Calculated properties

With r2SCAN meta-GGA, we obtain for the (010) surface of FeB-type YNi (Pnma) (6.1 Å film) an electronic density of states near the Fermi level (within about 0.2 eV) of 0.608 states/eV per atom. With rVV10, we obtain for SnGeSe2 (Pmc21, #26) a calculated largest energy gap near the Fermi level of 0.633 eV and a calculated E_gap (HOMO-LUMO) of 0.633 eV. When bulk Si3N4 (amorphous) is measured, the band gap is 5.0 eV (approximate value). Calculations on the (0001) surface of β-Si3N4 (7.3 Å slab) with HSE06 hybrid DFT yield a calculated band gap of 3.3 eV. With SevenNet-l3i5 (machine-learned potential), we obtain for the neutral Ge vacancy (V_Ge) (site 1 of 2) in SnGe3Si2N8 (C2, #5) (vs. pure elements, 28 atoms/cell) a ΔE_f of 8.0 eV. With GFN1-xTB (tight binding), we obtain for an isolated sheet of Zr2S3Se a hole effective mass (harmonic mean over directions) of 0.566 mₑ. With DFT (PBEsol), we obtain for a neutral Al vacancy (site 1 of 2) in Sc5Al3N8 (Cmm2) (32-atom cell) a mean outward relaxation of the nearest neighbours around the defect of 0.152 angstrom and a maximum atomic displacement in the host lattice of 0.178 angstrom. With r2SCAN+D3(BJ), we obtain for Sn2GeSSe5 (Cm, #8) a hole effective mass (harmonic mean over directions) of 0.821 mₑ. Calculations on the neutral C vacancy (V_C) (next to 5 Nb and 1 Ta) in tantalum niobium carbide TaNb2C3 (I4/mmm, #139) (vs. pure elements, 30 atoms/cell) with PET-OMAD-S (machine-learned potential) yield a ΔE_f of 0.0 eV. With PBEsol+D3(BJ), we obtain for an isolated sheet of indium telluride InTe (R3m, #160) (number of layers: 3) (remark: doubtful) an E_vac − E_CBM of 4.2 eV. With r2SCAN0, we obtain for SnSi2C3 (P3m1, #156) a calculated largest energy gap near the Fermi level of 2.385 eV and a calculated E_gap (HOMO-LUMO) of 2.385 eV. Calculations on Se-site Sb (Sb_Se) in TaWS2Se2 (P-6m2, #187) (1-in-8 replacement) with r2SCAN+D3(BJ) yield an a of 3.313 angstrom, a unit-cell parameter c of 12.73 angstrom, an average nearest-neighbor distance at the 3-coordinate dopant site of 2.777 angstrom and a relative change in volume per atom of 1.196 %. Experimentally, TiSi2 (Fddd) has a formation enthalpy of -171 kJ/mol, or -0.591 eV/atom (solute-solvent drop calorimetry). Calculations on C54 TiSi2 with DFT (PBEsol) (remark: doubtful: it includes the strain energy of another functional's geometry) yield a ΔE_f of -0.7 eV atom⁻¹. Calculations on LaCuSbO (P4/nmm, #129) with r2SCAN meta-GGA yield a calculated band gap of 0.0 eV. With DFT-LDA, we obtain for a sheet of WSSe (R3m) (1 layer) (remark: doubtful) an ionization potential (IP) of 5.6 eV. Measurements on NbSi2 (P6222) find a volume of 14.60 Å³/atom (diffraction). With DFT (PBEsol), we obtain for C40 NbSi2 (P6222, #180) a cell volume per atom of 14 Å^3/atom. With DFT (PBE), we obtain for Br-site S (S_Br) in lanthanum gallium bromide La3GaBr3 (Pm-3m, #221) (1-in-12 replacement) a ΔE_sub of -0.8 eV.